Calculated properties

Formula & Symmetry & Case & Functional & Remark & Result & experiment \\
\hline
Mo2WO9 & Cmmm & - & PBEsol+U & doubtful: it includes the strain energy of another functional's geometry & excess enthalpy over a mechanical mixture of P6/mmm WO3 and P6/mmm MoO3 0.376 meV per atom & - \\
Hf3TiCN3 & P4mm & (110) surface, 11.3 Å film & r2SCAN+rVV10 & doubtful & density of states N(E) averaged over approximately E_F ± 0.2 eV 0.295 states/eV per atom & - \\
monoclinic Zn4CdS4Se & Cm & - & PBEsol & - & conduction-band effective mass 0.14 m0 & - \\
trigonal ordered MoS1.5Se0.5 & P-3m1 & - & r2SCAN+rVV10 & - & computed largest gap near E_F 0.431 eV; computed HOMO-LUMO gap 0.431 eV & MoS1.5Se0.5 (alloy, P63/mmc): optical gap 1.79 eV (1 layer, photoluminescence) \\
Lu2SeS & P4/mmm & - & PBEsol+D3(BJ) & - & density of states N(E) averaged over approximately E_F ± 0.4 eV 0.428 states/eV per atom & - \\
trigonal GaAl2N3 & P3m1 & Si atom occupying an Al lattice site (SiAl) (site 2 of 2), 1 of 8 replaced & PBE & doubtful: it includes the strain energy of another functional's geometry & substitutional energy 2.39 eV & - \\
trigonal SiH & P-3m1 & atomically thin sheet, 4-layer stack & r2SCAN+rVV10 & - & cleavage energy E_cl 0.18 J m-2 & - \\
rhombohedral SrSn2As2 & R-3m & neutral Sn self-interstitial (Sn_i), 35-atom supercell at +1.6% equibiaxial strain parallel to (0001), pure elements as reservoirs & MACE-MPA-0 (machine-learned potential) & - & E_form 2.12 eV & - \\
HfVO4 & P21 & (100) surface, 9.6 Å film & PBEsol & - & mean distance to the closest neighbouring atom 1.930 Å; film thickness t from the outermost nuclear positions 9.050 Å; shortest nearest-neighbor distance 1.721 Å & - \\
monoclinic ordered W0.6Mo0.4Si2 & C2/m & (001) surface plane, film thickness 14.8 Å & LDA (VWN) & - & computed band-gap energy 0.00 eV & - \\
α-PbO & P4/nmm & atomically thin sheet, 2-layer stack & HSE06@PBE & - & electron affinity (EA) 2.03 eV & - \\
cubic NiAl & P213 & - & PBEsol & - & computed band-gap energy 0.00 eV & NiAl (CsCl structure, Pm-3m): band gap 0 eV (metallic, no gap) \\
orthorhombic TaNbMo2P4 & Amm2 & Pb atom occupying a Mo lattice site (PbMo) (site 1 of 2), 1 of 6 replaced & r2SCAN & - & density of states N(E) averaged over approximately E_F ± 0.4 eV 0.425 states/eV per atom & - \\
trigonal Sc2Ge2Te5 & P-3m1 & Ga atom occupying a Ge lattice site (GaGe), 1 of 8 replaced & rev-vdW-DF2 & - & length of lattice vector a 4.157 Å; lattice parameter c 17.10 Å; mean dopant-site bond length (CN = 6) 3.000 Å; relative change in volume per atom -0.377 % & - \\
tetragonal SiS2 & I-42d & neutral S vacancy, 30-atom cell, Si-rich & PBE+D3(BJ) & doubtful: it includes the strain energy of another functional's geometry & E_form 1.51 eV & - \\
monoclinic KFeSe2 & C2/c & - & PBE & - & maximum site-projected spin moment 3.226 Bohr magnetons & ordered moment 3 μB (for Fe, moment perpendicular to chain) \\